At the PET-OMat-S (machine-learned potential) level, WReS2Se2 (P3m1) (remark: doubtful: it includes the strain energy of another functional's geometry) shows a formation energy of -0.43 eV per atom.
According to r2SCAN+D3(BJ), RuO4 (ruthenium tetraoxide) (C2/c) (under 4 GPa) has an electron effective mass of 2.88 electron masses.
According to SevenNet-l3i5 (machine-learned potential), CoFe2Pt (P4/mmm) (remark: not the ground state) has a formation energy of -0.19 eV per atom.
According to GGA-PBEsol, KHgCl3 (Pm-3m) (at the lattice parameters of KCdCl3) has a mean distance to the nearest neighbour of 2.792 Å and a mean distance from the Hg site to its 6 nearest neighbours of 2.579 Å.
At the GGA-PBEsol level, Hf4Nb (P-3m1) (under 2 GPa) shows a density of states within about 0.2 eV of the Fermi level of 0.892 states/eV per atom.
According to GGA-PBE, Fe2Co2PdPtMnNi (R3m) (under 6 GPa) has a magnetic moment of 1.72 μB per atom.
According to GGA-PBEsol, Ga7N4P3 (R3m) (+2% [0001] uniaxial strain) has a mean transverse strain of -0.475 %.
According to r²SCAN, GeTi3C3Sn (P3m1) has a density of states within about 0.2 eV of the Fermi level of 0.523 states/eV per atom.
According to HSE06@PBE, CsPt2Se3 (R-3m) (+0.5% (0001) biaxial strain) has a calculated smallest direct gap of 1.669 eV.
At the SCAN level, CuSn4 (Ccce) (-3% [010] uniaxial strain) shows a uniaxial stress, positive in tension of -2.607 GPa.
At the GGA-PBEsol level, Ca4BiAs (I4mm) (remark: without LO-TO splitting) shows a highest zone-center phonon of 229 cm⁻¹.
At the GGA-PBEsol level, wurtzite MgO (P63mc) (on the lattice of ZnO) shows a calculated band gap of 3.62 eV. Experiment gives unstrained MgO (Fm-3m) a band gap of 7.8 eV.
At the GGA-PBE level, PbSi7 (Pm) shows a density of states within about 0.4 eV of the Fermi level of 0.081 states/eV per atom.
At the DFT-LDA level, CuAlO2 (copper aluminum dioxide) (P4/mmm) shows a density of states within about 0.2 eV of the Fermi level of 0.248 states/eV per atom and a mean Fermi velocity of 1.816 10⁵ m/s.
According to GGA-PBE, NbAg7 (Im-3m) has a lattice constant a of 6.602 Å, a density of 9.788 g/cm³ and a mean distance to the nearest neighbour of 2.859 Å.
At the GGA-PBEsol level, In4Al2As3Sb3 (P3m1) shows a bulk modulus of 52 GPa.
At the PBE+D3(BJ) level, Sn5CuO6 (P4mm) (under 4 GPa) shows a calculated band gap of 0.00 eV.
At the HSE06@PBE level, GeSi7C8 (P3m1) shows a calculated smallest direct gap of 4.370 eV.
At the HSE06@PBE level, Sr2ZrPbO6 (Fm-3m) shows a calculated band gap of 4.38 eV.
According to PET-OMAD-S (machine-learned potential), MgSiSb2 (I-42d) has a volume of 29.8 Å³ per atom.
At the DFT-LDA level, 2H-copper(I) gallium oxide shows a volume of 10.6 Å³ per atom. In experiments on CuGaO2 (R-3m), the volume is 11.32 Å³/atom (diffraction).
According to PBE0@PBE, cubic strontium hafnium oxide (Pm-3m) has a calculated smallest direct gap of 6.553 eV. When SrHfO3 (Pnma) is measured, the band gap is 6.1 eV (film, spectroscopic ellipsometry).
At the GGA-PBE level, FeNiB2 (Amm2) (+1.5% uniaxial strain along [100]) shows a magnetic moment of 0.28 μB per atom.
According to GGA-PBE, C14 Laves phase NbFe2 (P63/mmc) (under +1.5% shear between [0001] and [1-100]) has a density of states within about 0.4 eV of the Fermi level of 1.365 states/eV per atom, a spin polarisation near the Fermi level of -5.48 %, a largest spin moment on one atom of 1.398 μB, an energy relative to the unstrained cell of 0.701 meV/atom and a shear stress of 1.155 GPa.
At the r²SCAN level, Cd4S2TeSe (Amm2) shows an electron effective mass of 0.11 electron masses.
According to LDA (VWN), Re3B (Cmcm) has a density of states within about 0.2 eV of the Fermi level of 0.574 states/eV per atom.
According to GGA-PBEsol, TiCu (P3m1) has a volume of 13.9 Å³ per atom. Experiment gives TiCu (P4/mmm) a volume of 14.08 Å³/atom (diffraction).
At the GGA-PBEsol level, Li2NiAlO4 (C2/m) (+1.5% (001) biaxial strain) shows a lattice constant a of 9.763 Å, a lattice constant b of 2.885 Å, a lattice constant c of 4.821 Å, a density of 4.076 g/cm³, a mean distance to the nearest neighbour of 1.924 Å and a shortest distance from Ni to its first shell of neighbours of 1.908 Å.
At the GGA-PBE level, a sheet of BiSbSe2Te (remark: without LO-TO splitting) shows a highest zone-center phonon of 180 cm⁻¹.
At the GGA-PBE level, TaAl (P4/mmm) shows a density of states within about 0.2 eV of the Fermi level of 0.379 states/eV per atom, a mean Fermi velocity of 5.662 10⁵ m/s, an elastic constant C11 of 345.7 GPa, an elastic constant C12 of 35.44 GPa, an elastic constant C13 of 110.2 GPa and an elastic constant C33 of 221.2 GPa.
According to r²SCAN, Ir4Cd (R-3m) (-1.5% (0001) biaxial strain) has a volume of 14.8 Å³ per atom.
According to GGA-PBEsol, PbSnSe2 (R-3m) has a bulk modulus of 55 GPa.